Calculated properties

alpha-LaS₂ by HSE06 → calculated energy gap 1.3 eV
TlPb₂BrCl₆ (P2₁/c) by HSE06 → calculated energy gap 2.9 eV
cesium palladium platinum sulfide Cs₂PdPt₂S₄ (Cmcm) by r²SCAN+rVV10 → calculated energy gap 1.5 eV
TlLaOF₂ (P4/nmm) by HSE06 → calculated energy gap 3.3 eV
lanthanum copper carbide LaCuC (P4₂/mmc) by r2SCAN → calculated energy gap 0.0 eV
intermetallic Y₂Co₂Ga (Immm), no spin by r2SCAN → calculated energy gap 0.0 eV
rubidium potassium copper phosphide RbKCuP (P2₁/m) by HSE06 → calculated energy gap 1.9 eV
yttrium aluminum germanide YAlGe (Cmcm) by r2SCAN → calculated energy gap 0.0 eV
Cu₂GeS₃ (Imm2) by r2SCAN → calculated energy gap 0.0 eV; vs lab value: Cu2GeS3 (Cc): band gap = 1.59 eV (exciton photoluminescence)
PbCu2O2 (C2/c) by HSE06 → calculated energy gap 1.5 eV; vs lab value: band gap = 1.7 eV (powder, optical measurement)
lead titanium oxide PbTiO₄ (P2/c) by r²SCAN+rVV10 → calculated energy gap 2.0 eV
intermetallic Pd₃Tl (Pm-3m) by PBE → calculated energy gap 0.0 eV
intermetallic La₅Ni₂Rh₃ (Immm) by r²SCAN+rVV10 → calculated energy gap 0.0 eV
Sr₂PCl (Fd-3m) by HSE06 → calculated energy gap 2.1 eV
yttrium indium fluoride YInF₆ (P-6), start: r²SCAN by GW (G₀W₀@r²SCAN) → calculated energy gap 9.0 eV
CsLi2Pt3 (P6/mmm) by PBE → calculated energy gap 0.0 eV
V2Si2O9 (P-3m1) by DD-r²SCANH → calculated energy gap 7.0 eV
scheelite SrWO4 (I41/a) by HSE06 → calculated energy gap 6.1 eV
calcium bismuth vanadium oxide Ca₂BiVO₆ (Cmc2₁) by HSE06 → calculated energy gap 4.2 eV
Rb₂CuHS₂ (P2₁/m) by HSE06 → calculated energy gap 2.8 eV
lanthanum rhodium aluminum germanide LaRh₆AlGe₃ (P-6m2) by r2SCAN → calculated energy gap 0.0 eV
cotunnite-type SrCl₂ (Pnma) by r²SCAN+rVV10 → calculated energy gap 5.9 eV; vs lab value: SrCl2 (Fm-3m): band gap = 7.5 eV
ZnHTe (P3m1) by HSE06 → calculated energy gap 2.1 eV
RbSnBr2Cl (Pnma) by r²SCAN+rVV10 → calculated energy gap 3.1 eV